First-principles data

* Ag3VS4 (Pmn21, #31): DFT-HSE06 calculated lowest direct bandgap 1.59 eV, calculated band-gap energy (incl. SOC) 1.31 eV
* RbIO3 (R3m, #160): DFT-HSE06 calculated lowest direct bandgap 3.97 eV, calculated band-gap energy (incl. SOC) 3.74 eV; vs measured: band gap 4.0 eV (powder), optical gap 4.0 eV (at an unstated temperature)
* Bi6IrO12 (R-3, #148): DFT-r2SCAN calculated lowest direct bandgap 0.71 eV
* SrY4Si3O13 (P21/m, #11): DFT-HSE06 calculated lowest direct bandgap 5.97 eV, calculated band-gap energy (incl. SOC) 5.97 eV